Formula & Symmetry & Theory & Remark & Formation energy [eV per atom] & expt. \\
\hline
IrSi & P6₃/mmc & PET-MAD-S 1.6 (machine-learned potential) & - & -0.62 & IrSi (Pnma): formation enthalpy = -128.8 kJ/mol (powder, high-temperature direct synthesis calorimetry) \\
ZnWN₂ & P6₃mc & GGA-PBEsol & - & -0.47 & - \\
AgCu₃Al₃ & R3m & HSE06 & - & -0.06 & - \\
Zr5Ta & P-62m & HSE06 & doubtful: it includes the strain energy of another functional's geometry & 0.10 & - \\
BSiAsN₄ & R3 & PET-OMat-S (machine-learned potential) & - & -0.45 & - \\
Ca₂Rh₃Pt & R3̄m & r²SCAN-L & - & -0.61 & - \\
CoPt6Al & P4/mmm & GGA-PBEsol & - & -0.36 & - \\
Hg₂Mg₂S₃Te & Cm & TM & doubtful: it includes the strain energy of another functional's geometry & -0.65 & - \\